Computed values

Task: estimate the PBE result for Al3P2Sb (Imm2, No. 44) (lattice parameters set to Ga3P2Sb values).
Answer: mean distance to the nearest neighbour 2.430 Å and mean distance from the Al site to its 4 nearest neighbours 2.489 Å

Task: estimate the r2SCAN result for PbSnF2Br2 (P4mm) (on the lattice of PbSnF2Cl2).
Answer: mean distance to the nearest neighbour 2.672 Å and mean distance from the Br site to its 13 nearest neighbours 3.313 Å

Task: estimate the PBE+D3(BJ) result for Nb2Sn2PtS10 (Cm, No. 8) (+1.5% shear, axes [001] and [010]) (remark: doubtful: the cells may differ in a second way, such as a distortion that only some of them made, so their differences needn't come from the stated change).
Answer: mean distance to the nearest neighbour 2.412 Å and longest distance from S to its first shell of neighbours 2.754 Å

Task: estimate the PBEsol result for WSn3O8 (Pmmm) (+1% biaxial strain in the (100) plane, other dimensions held).
Answer: mean distance to the nearest neighbour 2.043 Å, shortest distance from W to its first shell of neighbours 1.940 Å and longest distance from W to its first shell of neighbours 2.066 Å

Task: estimate the PBEsol result for Au4OS (P-43m, No. 215) (remark: doubtful).
Answer: mean distance to the nearest neighbour 2.084 Å, lattice constant a 4.940 Å and mean distance from the Au site to its first shell of neighbours 2.056 Å

Q: What does r2SCAN give for HgLa (Pm-3m, No. 221) (lattice parameters set to LaZn values)?
A: The mean distance to the nearest neighbour is 3.249 Å and the mean distance from the Hg site to its 8 nearest neighbours is 3.249 Å.

Task: estimate the LDA result for a sheet of VNI (on the lattice of TaNI).
Answer: mean distance to the nearest neighbour 2.385 Å, height between the outermost atoms 9.647 Å and mean distance from the V site to its 3 nearest neighbours 1.918 Å

Q: What does PBEsol give for wurtzite MgTe (P63mc) (-4.5% biaxial strain in the (0001) plane, other dimensions held)?
A: The mean distance to the nearest neighbour is 2.704 Å, the shortest distance from Mg to its first shell of neighbours is 2.704 Å and the longest distance from Mg to its first shell of neighbours is 2.716 Å.

Q: What does PBEsol give for lanthanum dititanate (Cmc2_1, No. 36) ((010) biaxial strain, ε∥ = -1.5%, ε⊥ = 0)?
A: The mean distance to the nearest neighbour is 1.958 Å, the shortest distance from La to its first shell of neighbours is 2.379 Å and the longest distance from La to its first shell of neighbours is 2.993 Å.

Q: What does PBEsol give for GaNaSe2 (Ibam, No. 72) (lattice parameters set to InGaSe2 values)?
A: The mean distance to the nearest neighbour is 2.698 Å and the mean distance from the Na site to its first shell of neighbours is 3.198 Å.

Q: What does rVV10 give for WAu8SSe6 (P3m1, No. 156) (lattice parameters set to In8WSSe6 values)?
A: The mean distance to the nearest neighbour is 2.519 Å and the mean distance from the Au site to its first shell of neighbours is 2.645 Å.

Task: estimate the PBE result for Sn2Ge3 (R-3m, No. 166) ((0001) biaxial strain, ε∥ = +1.6%, ε⊥ = 0).
Answer: mean distance to the nearest neighbour 2.624 Å, shortest distance from Sn to its first shell of neighbours 2.698 Å and longest distance from Sn to its first shell of neighbours 2.898 Å

Q: What does LDA give for wurtzite gallium arsenide?
A: The mean distance to the nearest neighbour is 2.423 Å, the lattice constant a is 3.948 Å, the lattice constant c is 6.509 Å and the mean distance from the Ga site to its 4 nearest neighbours is 2.426 Å.
When it is measured, a = 3.989, c = 6.564 Å (powder).

Task: estimate the PBEsol result for an ultrathin sheet of PtSSe (under an in-plane biaxial strain of -2%).
Answer: mean distance to the nearest neighbour 2.414 Å, height between the outermost atoms 2.612 Å, shortest distance from Pt to its first shell of neighbours 2.388 Å and longest distance from Pt to its first shell of neighbours 2.466 Å

Task: estimate the PBE+D3(BJ) result for BiSbSeTe2 (R3m, No. 160) ((0001) biaxial strain, ε∥ = +1.5%, ε⊥ = 0).
Answer: mean distance to the nearest neighbour 3.036 Å, shortest distance from Bi to its first shell of neighbours 3.061 Å and longest distance from Bi to its first shell of neighbours 3.091 Å

Task: estimate the PBEsol result for GaAlIn4As4Sb2 (P3m1, No. 156) (uniaxially strained by -2.4% along [1-100], zero transverse strain).
Answer: mean distance to the nearest neighbour 2.558 Å, shortest distance from In to its first shell of neighbours 2.613 Å and longest distance from In to its first shell of neighbours 2.809 Å